Calculated properties

PET-OMat-S (machine-learned potential) predicts that PtGeSTe (R3m) has a formation energy of -0.06 eV per atom.

DFT-PBE gives TmVMn$_4$Fe$_7$ (Imm2) a formation energy of -0.02 eV per atom.

DFT-PBE predicts that Hf$_2$ZrO$_6$ (Immm) has a formation energy of -3.45 eV per atom.

DFT-PBEsol gives TiNi$_2$Ag (Fm$\bar{3}$m) a formation energy of -0.16 eV per atom.

WC predicts that rutile WO2 (P42/mnm) has a formation energy of -1.97 eV per atom. In experiments on WO2 (P21/c), the formation enthalpy is -589.6 kJ/mol (298 K, Kubaschewski thermochemical tables).

DFT (LDA) predicts that NiFe (P4mm) has a formation energy of -0.03 eV per atom.

AM05 gives ordered Mg$_{0.5}$Zn$_{0.5}$Te (R3m) a formation energy of -0.52 eV per atom.

DFT (LDA) gives Mn$_3$Pd (Pmm2) a formation energy of 0.09 eV per atom.